InGa3Se3S (Pm), two-dimensional (2D) nanosheet, 2L by r2SCAN+D3(BJ) (remark: doubtful) -> conduction band minimum below the vacuum level 4.06 eV
CdZn4S2Te3 (Cm), (010) face, thickness t = 6.2 Å by DFT (r2SCAN) -> conduction band minimum below the vacuum level 3.48 eV
Pb3Sn2Se4Te (R3m), (11-20) surface, 6.5 Å film by r2SCAN+rVV10 -> conduction band minimum below the vacuum level 3.95 eV
BaZn2Sb2 (P-3m1), (11-20) face, thickness t = 9.1 Å by r2SCAN+D3(BJ)-ATM -> conduction band minimum below the vacuum level 2.70 eV
tin selenide (SnSe) (I4/mmm), (110) face, thickness t = 9.1 Å by hybrid DFT (HSE06) -> conduction band minimum below the vacuum level 3.99 eV; vs expt.: SnSe (orthorhombic (GeS-type, Pnma)): electron affinity 4.03 eV ((100) face, photoemission plus optical absorption)
Ba2Zn2SiSn (P-6m2), (11-20) face, thickness t = 9.0 Å by HISS -> conduction band minimum below the vacuum level 2.85 eV
Ca3SnSe4 (P4/mmm), (110) surface, 14.7 Å film by SCAN+rVV10 -> conduction band minimum below the vacuum level 3.09 eV
Rb2AuCuTe2, (100) film, about 8 Å thick (on the ordered crystal's own axes) by HISS -> conduction band minimum below the vacuum level 1.98 eV
β-sodium azide, (10-10) face, thickness t = 7.4 Å by DFT (LDA) -> conduction band minimum below the vacuum level 2.73 eV
Fr3OI (P63/mmc), (10-10) face, thickness t = 14.1 Å by DFT-PBEsol -> conduction band minimum below the vacuum level 1.93 eV
hafnium disulfide (HfS2), Se_S defect in a sheet, site fraction 1/24 by DFT (LDA) -> conduction band minimum below the vacuum level 5.38 eV
YHSe2, V_Y^{0} defect in a sheet, 32 atoms per supercell by hybrid DFT (HSE06) (remark: doubtful) -> conduction band minimum below the vacuum level 4.89 eV
Ca2MgS3 (Immm), (100) face, thickness t = 11.6 Å by hybrid DFT (HSE06) -> conduction band minimum below the vacuum level 2.44 eV
MgCd2S2Se (Imm2), (100) face, thickness t = 8.3 Å by hybrid DFT (HSE06) -> conduction band minimum below the vacuum level 3.76 eV
Cd2HgTe3 (Cc), (010) face, thickness t = 6.9 Å by DFT (r2SCAN) -> conduction band minimum below the vacuum level 3.85 eV
PuOF (P4/nmm), (100) surface, 3.9 Å film by DFT (r2SCAN) -> conduction band minimum below the vacuum level 2.29 eV
LiAlP2S6, sheet by DFT-PBEsol -> conduction band minimum below the vacuum level 3.69 eV
InCrS3 (Cmc21), sheet, 1 layer by DFT (LDA) -> conduction band minimum below the vacuum level 5.21 eV
SrScCuSSe2 (Cmcm), (110) face, thickness t = 7.5 Å by hybrid DFT (HSE06) -> conduction band minimum below the vacuum level 2.97 eV
NiTi2O5 (Cmcm), (001) face, thickness t = 14.8 Å by r2SCAN+rVV10 -> conduction band minimum below the vacuum level 3.40 eV
Sn2PtSe6 (P-31m), two-dimensional (2D) nanosheet, layer count 1 by vdW-DF2 -> conduction band minimum below the vacuum level 4.94 eV
lanthanum vanadate (LaVO4) (I41/a), (001) face, thickness t = 11.9 Å by DFT (LDA) -> conduction band minimum below the vacuum level 4.12 eV
In2Ga2Se3Te (Pm), two-dimensional (2D) nanosheet, 3L by vdW-DF (remark: doubtful) -> conduction band minimum below the vacuum level 5.23 eV
Y2Sc3GaN6 (C2/m), (100) face, thickness t = 20.6 Å by vdW-DF-cx -> conduction band minimum below the vacuum level 2.55 eV